Crystal & Symmetry & System & Method & Volume [Å³/atom] & experiment \\
\hline
AlIn$_{2}$N$_{3}$ & P6$_{3}$mc, hexagonal & - & optB88-vdW & 14.1 & - \\
AgKBr$_{3}$ & R3c, rhombohedral & - & PBE & 31.1 & - \\
Sc$_{2}$LuLaO$_{6}$ & P$\bar{3}$m1, trigonal & - & MACE-MPA-0 (machine-learned potential) & 14.2 & - \\
AuInSb$_{2}$ & P3m1, trigonal & - & SCAN & 30.8 & - \\
ordered Ge$_{0.2}$Si$_{0.8}$C & I$\bar{4}$m2, tetragonal & +2.4% [110] uniaxial strain & PET-OMat-S+D3(BJ) (machine-learned potential) & 10.7 & - \\
VTiNb$_{2}$O$_{8}$ & Cm, monoclinic & -0.75% [010] uniaxial strain & MACE-MPA-0 (machine-learned potential) & 13.4 & - \\
Al$_{6}$CuRh & P$\bar{6}$m2, hexagonal & P = 2.5 GPa & PET-MAD-S 1.6 (machine-learned potential) & 14.9 & - \\
AgCuCl$_{2}$ & P$\bar{4}$m2, tetragonal & - & PBEsol & 21.6 & - \\
Sm2Co2Ge & Fdd2 & - & PBE & 19.1 & - \\
Ni$_{2}$CoFe & Pmm2, orthorhombic & - & MACE-MPA-0 (machine-learned potential) & 11.2 & - \\
VPdAgF$_{6}$ & P31c, trigonal & - & PBE+U & 14.1 & - \\
CuCoLaSi$_{2}$ & I$\bar{4}$m2, tetragonal & - & PET-OMat-S (machine-learned potential) & 16.6 & - \\
B20 manganese monosilicide & P2$_{1}$3, cubic & - & PBEsol & 11.2 & volume 11.82 Å³/atom (diffraction) \\
VInSrO$_{4}$ & I4mm, tetragonal & - & CHGNet 0.3.0 (machine-learned potential) & 13.5 & - \\
ordered InSb$_{0.75}$As$_{0.25}$ & P3m1, trigonal & - & PBEsol & 33.0 & - \\
Na$_{2}$FBr & Pmmn, orthorhombic & - & PBE & 20.3 & - \\
Al$_{6}$NiCoRu & P3m1, trigonal & - & r2SCAN & 15.4 & - \\
ordered Sn$_{0.25}$Si$_{0.75}$C & P3m1, trigonal & (0001) biaxial strain, ε = -1.5% & PBEsol & 11.4 & - \\
3R-copper indium oxide & - & (10$\bar{1}$0) biaxial strain, ε = +1% & PBEsol & 13.8 & unstrained CuInO2 (R-3m): volume 13.60 Å³/atom (diffraction) \\
PdTiSi$_{2}$ & P2$_{1}$/m, monoclinic & (100) biaxial strain, ε = +2.4% & PBEsol & 15.0 & - \\
Ga$_{2}$Zn$_{2}$Se$_{5}$ & P$\bar{3}$m1, trigonal & - & PBE+D3(BJ) & 20.1 & - \\
Mg3CdO4 & Pm-3m & -2% biaxial strain in the (001) plane & PET-OMat-S (machine-learned potential) & 10.7 & - \\
InTaScC & P6$_{3}$mc, hexagonal & (0001) biaxial strain, ε = +0.8% & PET-OMAD-S (machine-learned potential) & 16.4 & - \\
AlGaInP$_{3}$ & P3m1, trigonal & - & PBEsol & 21.9 & - \\
Fe2RhNi & P4/mmm & +0.75% uniaxial strain along [001] & PBE & 12.6 & - \\
BeInAs & P6$_{3}$/mmc, hexagonal & - & PET-MAD-S 1.6 (machine-learned potential) & 21.2 & - \\
Cu2O & Pn-3m & +4.5% uniaxial strain along [110] & MACE-MPA-0 (machine-learned potential) & 13.2 & unstrained Cu2O (Pn-3m): volume 12.97 Å³/atom (diffraction) \\
Lu5Fe2B7 & Cmmm & - & PBE & 14.5 & - \\
Fe5Co3 & Im-3m & -3% biaxial strain in the (111) plane & PBEsol & 10.6 & - \\
fcc palladium & - & - & LDA & 14.1 & volume 14.75 Å³/atom (diffraction) \\
MnFeGe & P6$_{3}$/mmc, hexagonal & - & PET-OMat-S (machine-learned potential) & 12.8 & - \\
PtNi3Si4 & R3 & at 12 GPa & LDA & 11.2 & - \\